Al4PAs2Sb (No. 156) / MACE-MPA-0+D3(BJ) (machine-learned potential) / elastic stiffness coefficient c44: 30.12 GPa / ν_VRH: 0.324 / Vickers hardness (empirical model): 5.028 GPa / longitudinal acoustic velocity (polycrystalline average): 5.930 km/s / transverse wave speed cT in a polycrystalline solid: 3.024 km/s / Debye temperature (elastic): 352.7 K
Pb6S5Te (No. 156) / PBEsol / reciprocal of the direction-averaged inverse hole effective mass: 0.317 m_0
MoSi2-type AlAu2 / PBE+D3(BJ) / average volume per atom: 16.2 Å³/atom
SrRuO3 (Cmcm), at 5 GPa / PBEsol (remark: doubtful: the k-mesh, or the interpolation on it, may be too coarse) / electronic density of states at the Fermi level N(EF): 0.420 states/eV per atom
alpha-trisilicon tetranitride / PET-OMAD-S (machine-learned potential) / E_form: -1.26 eV atom⁻¹; vs experiment: formation enthalpy = -828.9 kJ/mol (α)
AlScN2 (No. 123), +1.5% shear strain between [100] and [001] / PBEsol (remark: without LO-TO splitting) / ω_max(Γ): 630 cm^-1
NiPt3GeSi3 (No. 6), at 16 GPa / PBE / density of electronic states g(E) within roughly 0.2 eV on either side of the Fermi level: 0.246 states/eV per atom
stishovite (SiO2) (P42/mnm) / RPBE / CBM effective mass: 0.41 m_0; vs experiment: SiO2 (amorphous): electron mass = 0.5 m_e (film, tunnelling effective mass, thermally grown thin oxide, Fowler-Nordheim tunnelling)
TiPtS2Se2 (P3m1), on the lattice of SnPtS2Se2 / optB88-vdW / calculated direct band gap: 0.174 eV
MoSnS4 (No. 11), -1.5% biaxial strain in the (001) plane / RPBE / density of electronic states g(E) within roughly 0.4 eV on either side of the Fermi level: 0.232 states/eV per atom
Zn2MgO3 (No. 156) / PBEsol / CBM effective mass: 0.22 m_0
Zn4Cu (No. 12), +2% uniaxial strain along [100] / MACE-MPA-0 (machine-learned potential) / average volume per atom: 14.1 Å³/atom
SnSSe, atomically thin sheet / HSE06@PBE (remark: doubtful) / VBM depth below vacuum: 6.77 eV
Nb4AlN5 (C2/m) / LAK / density of electronic states g(E) within roughly 0.2 eV on either side of the Fermi level: 0.295 states/eV per atom
TiHfCl8 (No. 3) / r2SCAN (remark: doubtful) / reciprocal of the direction-averaged inverse hole effective mass: 2.014 m_0
Nb3Rh (Pm-3n) / PBEsol / average volume per atom: 16.6 Å³/atom; vs experiment: volume = 16.73 Å³/atom (diffraction)
CuAuSn (I4/mmm) / PBEsol / average volume per atom: 17.7 Å³/atom
BiLiS2 (No. 123) / PBE / average volume per atom: 21.9 Å³/atom
GaB7N6P2 (No. 8) / PBE+D3(BJ) / average volume per atom: 10.6 Å³/atom
Cu3Au-type AuAg3, on the lattice of Ag3In / PBEsol / lowest Γ-point phonon frequency excluding acoustic modes (imaginary reported as negative): 88.24 cm^-1
romarchite (tin(II) oxide) / PBE+D3(BJ) / density of electronic states g(E) within roughly 0.2 eV on either side of the Fermi level: 0.034 states/eV per atom
MoOS (No. 129) / r2SCAN / density of electronic states g(E) within roughly 0.2 eV on either side of the Fermi level: 0.540 states/eV per atom
lead monoselenide (No. 63), +2.4% uniaxial strain along [100] / LDA / lowest Γ-point phonon frequency excluding acoustic modes (imaginary reported as negative): 31.99 cm^-1
InAl2F9 (P4/mmm), at 1.5 GPa / mBJ / CBM effective mass: 0.78 m_0